Q: What does HSE06+D3 give for trigonal ZrS2 (zirconium(IV) sulfide) (P-3m1)?
A: The calculated least direct gap is 2.21 eV, the calculated band gap with spin-orbit coupling is 1.37 eV, the density is 4.02 g/cm³ and the energy above competing phases is -48 meV/atom.
Experiment gives it a band gap of 1.68 eV (1T octahedral layered) and a density of 3.87 g/cm³ (hexagonal).

Q: What does r2SCAN+rVV10 give for KZn4As3 (R-3m)?
A: The calculated least direct gap is 0.32 eV.

Q: What does DFT-HSE06 give for orthorhombic Ag2Ti2O2(AsO4)(PO4) (Pna21)?
A: The calculated least direct gap is 4.07 eV.

Q: What does DFT-HSE06 give for monoclinic Bi2In4S9 (P21/m)?
A: The calculated least direct gap is 2.55 eV.

Q: What does HSE06+D3 give for rhombohedral Bi2Te3 (bismuth(III) telluride) (R-3m)?
A: The calculated least direct gap is 0.63 eV, the density is 8.21 g/cm³ and the energy above competing phases is -64 meV/atom.
As measured, it has a smallest direct gap of 0.18 eV and a density of 7.86 g/cm³ (tetradymite structure, from X-ray cell).

Q: What does r2SCANh give for orthorhombic Tm2W3O12 (Pba2) (remark: 4f levels left out)?
A: The calculated least direct gap is 5.56 eV.

Q: What does DFT-HSE06 give for In2SiTe (I-42d)?
A: The calculated least direct gap is 1.03 eV.

Task: estimate the DFT-HSE06 result for Ga2SbAs (Pna21).
Answer: calculated least direct gap 1.07 eV
When GaAs0.5Sb0.5 (alloy, F-43m) is measured, the band gap is 0.81 eV.

Q: What does DFT-r2SCAN give for PdHfO4 (Cmmm)?
A: The calculated least direct gap is 0.57 eV.

Task: estimate the DFT-HSE06 result for rhombohedral ordered In1.5Al0.5F3 (R-3).
Answer: calculated least direct gap 3.26 eV

Q: What does DFT-HSE06 give for orthorhombic RbB2PO6 (Pna21)?
A: The calculated least direct gap is 7.39 eV and the calculated band gap with spin-orbit coupling is 7.23 eV.

Task: estimate the DFT-r2SCAN result for LiBiS2 (I41/amd).
Answer: calculated least direct gap 1.04 eV

Task: estimate the DFT-HSE06 result for tetragonal Al2SiSe (I-42d).
Answer: calculated least direct gap 1.97 eV

Task: estimate the DFT-HSE06 result for rhombohedral MgZn2Ti2Nb2O12 (R-3).
Answer: calculated least direct gap 5.01 eV, calculated band gap with spin-orbit coupling 4.96 eV, density 5.05 g/cm³ and energy above competing phases 54 meV/atom

Task: estimate the DFT-HSE06 result for orthorhombic Gd2WO6 (P212121).
Answer: calculated least direct gap 4.95 eV and calculated band gap with spin-orbit coupling 4.87 eV

Task: estimate the DFT-HSE06 result for Ga3Al6Sb5As4 (C2).
Answer: calculated least direct gap 1.90 eV

Task: estimate the DFT-HSE06 result for delafossite copper(I) gallium oxide.
Answer: calculated least direct gap 3.88 eV and calculated band gap with spin-orbit coupling 2.49 eV
In experiments on CuGaO2 (R-3m), the band gap is 2.55 eV (powder, optical absorption). In experiments on CuGaO2 (Pna21), the band gap is 1.47 eV (powder, diffuse reflectance absorption edge).

Q: What does DFT-HSE06 give for monoclinic CsBi(CO3)2 (P21)?
A: The calculated least direct gap is 5.69 eV.

Task: estimate the DFT-HSE06 result for orthorhombic ZnSn2O3 (Cmc21).
Answer: calculated least direct gap 3.11 eV, calculated band gap with spin-orbit coupling 2.81 eV, density 5.42 g/cm³ and energy above competing phases 68 meV/atom

Q: What does DFT-HSE06 give for cubic Na3VF6 (sodium hexafluorovanadate(III)) (Ia-3)?
A: The calculated least direct gap is 3.65 eV, the density is 2.87 g/cm³ and the energy above competing phases is 13 meV/atom.
In experiments on Na3VF6 (cryolite, P21/c), the density is 3.09 g/cm³ (powder).

Q: What does DFT-HSE06 give for hexagonal NaBeSb (P63/mmc)?
A: The calculated least direct gap is 2.13 eV.

Q: What does DFT-HSE06 give for orthorhombic ordered Ga0.25Al0.75N (Pmn21)?
A: The calculated least direct gap is 4.98 eV, the calculated band gap with spin-orbit coupling is 4.97 eV, the density is 4.04 g/cm³ and the energy above competing phases is 2 meV/atom.
Measurements on Ga0.25Al0.75N (alloy, wurtzite, P63mc) find a band gap of 5.25 eV (film, 300 K, deep-UV photoluminescence).

Task: estimate the r2SCANh result for MgWO4 (C2/m).
Answer: calculated least direct gap 5.22 eV, calculated band gap with spin-orbit coupling 5.02 eV, density 6.01 g/cm³ and energy above competing phases 25 meV/atom
Measurements on MgWO4 (P2/c) find a band gap of 4.95 eV (77 K, excitation threshold of thermally stimulated luminescence), an optical gap of 4.17 eV (at an unstated temperature, by ultraviolet–visible spectroscopy, on a sample made by solid-state reaction) and a density of 6.89 g/cm³.

Q: What does DFT-r2SCAN give for orthorhombic CaMgZn2O4 (Cmmm)?
A: The calculated least direct gap is 1.87 eV.